1. Cd3MgZn2Se5Te (Cm, No. 8): r²SCAN mean electron effective mass 0.12 m_e
2. Ir2Co (C2/m): SOGGA density of states within about 0.2 eV of the Fermi level 1.187 states/eV per atom, spin polarisation near the Fermi level -1.60 %, largest spin moment on one atom 1.535 μB
3. (110)-oriented Cu3AsSe4 surface (Pmn21, No. 31), slab thickness = 10.1 Å: SevenNet-0 (machine-learned potential) surface energy 0.2 J/m2
4. Ti2N2O (P1, No. 1), neutral O vacancy (site 1 of 3), 30-site supercell: r²SCAN mean outward shift of the defect site's first shell of neighbours 0.111 Å, largest shift of a host atom 0.199 Å
5. La2Sb (lanthanum antimonide) (P4/nmm, No. 129), (101) facet, slab thickness = 12.3 Å: HSE03 calculated band gap 0.0 eV; vs measured: bulk La2Sb (I4/mmm): band gap 0 eV (a metal, no gap)
6. TaW2MoSe8 (tantalum tungsten molybdenum selenide) (Cm, No. 8): LDA density of states within about 0.4 eV of the Fermi level 0.292 states/eV per atom
7. silicon ditelluride, Sn substituting for Si in a sheet, 1 of 8 replaced: HSE calculated widest gap near the Fermi level 1.964 eV, calculated gap between filled and empty levels 1.964 eV
8. (010)-oriented MgZn4Se4Te surface (Imm2, No. 44), slab thickness = 6.1 Å: r²SCAN surface energy 0.4 J/m2
9. (001)-oriented intermetallic Y6Ru5Ag surface (Immm, No. 71), slab thickness = 21.5 Å: r2SCAN+D3(BJ)+SOC work function 3.6 eV
10. Li3OsO4 (lithium osmium oxide) (C2/m, No. 12), (010) facet, slab thickness = 5.8 Å: r2SCAN+D3(BJ) (remark: not the ground state) electron affinity 4.2 eV
11. ordered W0.875Mo0.125N (P2, No. 3): GGA-PBEsol density of states within about 0.4 eV of the Fermi level 0.504 states/eV per atom
12. wurtzite-stannite Cu2HgSiS4, Cr substituting for Si, 1 of 4 replaced: r2SCAN+rVV10 (remark: doubtful: it includes the strain energy of another functional's geometry) substitution energy 0.4 eV
13. intermetallic Ti2RuZn (P4/mmm, No. 123), Ga substituting for Zn, 1 of 8 replaced: r²SCAN density of states within about 0.4 eV of the Fermi level 0.493 states/eV per atom
14. ScHf2Rh4Zn (R-3m), Cd substituting for Zn, 1 in 4: r2SCAN+D3(BJ)-ATM density of states within about 0.4 eV of the Fermi level 0.520 states/eV per atom
15. rutile SnO2 (P42/mnm): r²SCAN calculated smallest direct gap 1.768 eV; vs measured: band gap 3.5 eV (rutile)
16. NiAlNO (P4/nmm, No. 129): HSE (remark: doubtful: it includes the strain energy of another functional's geometry) formation energy -1.2 eV/atom
17. intermetallic Rh3Cu (P-6m2, No. 187): LDA (remark: doubtful: it includes the strain energy of another functional's geometry) formation energy 0.1 eV/atom
18. nickel (R-3m, No. 166), neutral Ni self-interstitial, relative to the pure elements, supercell of 27 atoms: HISS (remark: doubtful: it includes the strain energy of another functional's geometry) formation energy 5.5 eV
19. palmierite-type strontium orthovanadate, Sc substituting for Sr (6-fold site), 1 of 12 replaced: r²SCAN net spin moment of the cell 1 μB, largest spin moment on one atom 0.121 μB
20. Ge7S3SeTe3 (P1, No. 1), Sb substituting for Ge (next to 1 S and 2 Se), 1 of 14 replaced: GGA-PBEsol lattice constant a 3.934 Å, lattice constant b 4.265 Å, lattice constant c 19.66 Å, mean distance from the doped site to its 3 nearest neighbours 2.820 Å, change in volume per atom 1.091 %
21. AgAl3As2Se2 (P-4m2): r²SCAN formation energy -0.7 eV/atom
22. Ti6Al2C (titanium aluminum carbide), slab cut parallel to the (111) plane, thickness: approx. 14 Å, indexing: ordered cell: r²SCAN (remark: doubtful) work function 4.2 eV
23. chromium tetraboride (Pnnm, No. 58): r²SCAN bulk modulus 282 GPa; vs measured: bulk modulus 232 GPa
24. Ta5Ru6Pt (Immm), (001) surface, 12.7 Å film: HSE12s density of states within about 0.2 eV of the Fermi level 0.485 states/eV per atom